DFT results

## cubic C1 Ru3 Zr1 [Pm-3m]
r2SCAN meta-GGA results
energy of formation: -0.37 eV per atom

## Cu2O, doped with 10^18.5 cm⁻³ Na and 10^18.5 cm⁻³ In, grown at 900 °C with anion share 1
VASP (PBEsol with hybrid band edges) results
acceptor level: 0.145 eV
log10 of the compensating charge per cm³: 19.36

## M'-YTaO4 [P2/c]
r2SCAN meta-GGA results
energy of formation: -3.56 eV per atom
measured: formation enthalpy = -2067 kJ/mol (M' monoclinic, powder, 298 K, oxide melt solution calorimetry with literature oxide enthalpies)

## CaNd8S9F8 [I4/mmm]
r2SCAN meta-GGA results
volume: 18.5 Å³ per atom

## tetragonal Cs1 Pt2 Si2 (001) [I4/mmm]
r2SCAN meta-GGA results
surface energy: 0.32 J/m²

## rock-salt ZrAs
r2SCAN meta-GGA results
volume: 20.3 Å³ per atom
measured: ZrAs (P63/mmc): volume = 20.16 Å³/atom (diffraction)

## monoclinic Rb2 S1 Te2 [Cc]
HSE06 hybrid DFT results
calculated band gap: 1.36 eV

## Si: silicon with 1 Al and 1 F added, in charge state +1, structure 8573f7
Our DFT code (PBEsol) results
energy from the start: 0.17 eV

## TaSiSb [P4/nmm]
r2SCAN meta-GGA results
density: 10.06 g/cm³
energy above competing phases: 67 meV/atom
cohesive energy: 5.38 eV/atom
states at Fermi level: 0.20 per eV per atom

## orthorhombic O4 Pr4 Se3 [Amm2]
r2SCAN meta-GGA results
density: 6.34 g/cm³
energy above competing phases: -24 meV/atom
measured: O4 Pr4 Se3 (phase not stated): density = 6.48 g/cm³ (X-ray density)

## LaLuS3 [Pnma]
r2SCAN meta-GGA results
density: 5.59 g/cm³
energy above competing phases: -7 meV/atom
cohesive energy: 5.87 eV/atom

## Ce2Ac2O7 [Fd-3m], ion: O, by: vacancy
the learned potential PET-OMat (on structures that it relaxed and DFT didn't) results
migration barrier for O by vacancies, by a learned potential: 0.68 eV
migration barrier for O by vacancies in all three directions, by a learned potential: 0.91 eV

## tetragonal Bi1 F8 Li1 Zr1 [I-4]
PBE0 results
energy of formation: -3.25 eV per atom

## niobium-doped WSe2 with a dopant concentration of 10^19.9 cm⁻³, grown at 900 °C and anion share 0.6
VASP (PBEsol with hybrid band edges) results
remark: an upper limit
log10 of the compensating charge per cm³: 12

## monoclinic Li4 O6 Os1 [C2/m]
HSE06 hybrid DFT results
calculated band gap: 2.15 eV

## monoclinic ordered FeAs0.5P0.5 [P21/c]
r2SCAN meta-GGA results
volume: 12.6 Å³ per atom